BeHg₄Te₅(010) surface (Cm), 4.5 Å slab by PBEsol => CBM depth below vacuum 3.60 eV
HfSnPtS₆ (P312), nanosheet, 2 ML by r²SCAN+rVV10+SOC => CBM depth below vacuum 5.04 eV
La₂SnSe₅(100) surface (Pbam), 8.1 Å slab by HISS+SOC (remark: doubtful: this k-mesh is coarse for a metal) => CBM depth below vacuum 5.31 eV
BiSeI (bismuth selenoiodide) (P2₁/m), nanosheet, 2 ML by LDA => CBM depth below vacuum 4.92 eV; vs measured: BiSeI (Pnma): electron affinity = 4.1 eV (film, UPS ionisation energy minus the measured optical gap)